Q: What does an optimally tuned hybrid with spin-orbit coupling give for NaInO₂ (R3̄m) (on the r2SCAN structure)?
A: The calculated electronic band gap is 4.4 eV.
When it is measured, the band gap is 3.85 eV (powder, diffuse reflectance).

Task: estimate the r2SCAN meta-GGA result for portlandite Ca(OH)₂.
Answer: cohesion energy 4.50 eV/atom
In experiments on it, the cohesive energy is 2097.9 kJ/mol (298 K, standard enthalpy of atomisation).

Q: What does B3LYP give for pyrite-type MnSe₂ (Pa3̄) (on the r2SCAN structure)?
A: The calculated smallest direct gap is 2.17 eV.

Q: What does DFT (PBE) give for Ca₃Ga₃TaSi₂O₁₄ (P321)?
A: The electronic contribution to the dielectric constant is 3.50.

Task: estimate the BEEF-vdW result for beta-brass (CuZn) (Pm-3m).
Answer: mean atomic volume 13 A^3/atom
Measurements on CuZn (Pm-3m) find a volume of 12.77 Å³/atom (diffraction).

Q: What does B3LYP give for Ba₂V₂Te₂O₁₁ (P2₁/m)?
A: The length of lattice vector a is 7.720 Å, the b is 7.791 Å, the lattice parameter c is 9.819 Å and the angle between the a and c axes is 94.23 deg.

Q: What does DFT (PBE) give for rock-salt LiCl?
A: The rigidity modulus μ of the isotropic aggregate is 20.3 GPa, the isotropic modulus of elasticity E is 50.2 GPa, the polycrystalline Poisson's ratio ν is 0.237, the elastic tensor component C11 is 51.7 GPa, the elastic tensor component C12 is 21.9 GPa and the elastic tensor component C13 is 21.9 GPa.
Experiment gives it a shear modulus of 20.04 GPa (rock salt, 300 K, Hill average of measured single-crystal constants, ultrasonic pulse), a Young's modulus of 47.97 GPa (NaCl structure, polycrystal, 298 K, Voigt-Reuss-Hill average of single-crystal constants, from single-crystal elastic constants), a Poisson's ratio of 0.248 (NaCl structure, polycrystal, 298 K, Voigt-Reuss-Hill average of single-crystal constants, from single-crystal elastic constants), a C11 of 49.3 GPa (cubic, 298 K) and a C12 of 22.8 GPa (NaCl structure, single crystal, 298 K, adiabatic, ultrasonic).

Q: What does DFT (PBEsol) give for hexagonal Mn5Si3 (P63/mcm)?
A: The formation energy per atom is -0.4 eV/atom.
Experimentally, Mn5Si3 (P63/mcm) has a formation enthalpy of -0.299 eV/atom (298 K).

Task: estimate the B3LYP result for BaTi₅O₁₁ (P2₁/c).
Answer: electronic contribution to the dielectric constant 4.95

Q: What does r2SCAN meta-GGA give for GdAlO₃ perovskite?
A: The local spin moment on Gd is 6.87 μB.
As measured, GdAlO3 (Pnma) has an ordered moment of 6.1 μB (for Gd, below 0.83 of the Néel temperature, neutron diffraction).

Q: What does r2SCAN0 give for OsO₄ (C2/c)?
A: The formation energy per atom is -0.8 eV/atom.
As measured, it has a formation enthalpy of -94.2 kcal/mol (yellow, 298 K).

Q: What does DD-RSH-CAM with spin-orbit coupling give for defect chalcopyrite HgGa2Se4 (I-4) (on the r2SCAN+rVV10 structure)?
A: The calculated smallest direct gap is 2.11 eV.
Experimentally, it has a smallest direct gap of 1.95 eV (thiogallate, 300 K, optical).

Q: What does vdW-DF2 give for K2Si4O9 (P63/m)?
A: The formation energy per atom is -2.8 eV/atom.
When K2Si4O9 (phase not stated) is measured, the formation enthalpy is -4315.8 kJ/mol (298 K).

Q: What does revPBE give for L12 Cu₃Au (Pm3̄m)?
A: The length of lattice vector a is 3.810 Å.
In the lab, it shows a = 3.743 Å (L1_2, 293 K).

Q: What does r2SCAN+D4 give for RhSi (P2₁/c)?
A: The length of lattice vector a is 4.552 Å, the b is 4.562 Å, the lattice parameter c is 5.547 Å and the angle between the a and c axes is 115.35 deg.
Experimentally, it has a = 4.588, b = 4.568, c = 5.535 Å (on the paper's own axes).

Task: estimate the AM05 result for AlB2-type ScB2 (P6/mmm).
Answer: length of lattice vector a 3.125 Å and lattice parameter c 3.480 Å
Experiment gives it a = 3.146, c = 3.517 Å (AlB2 type).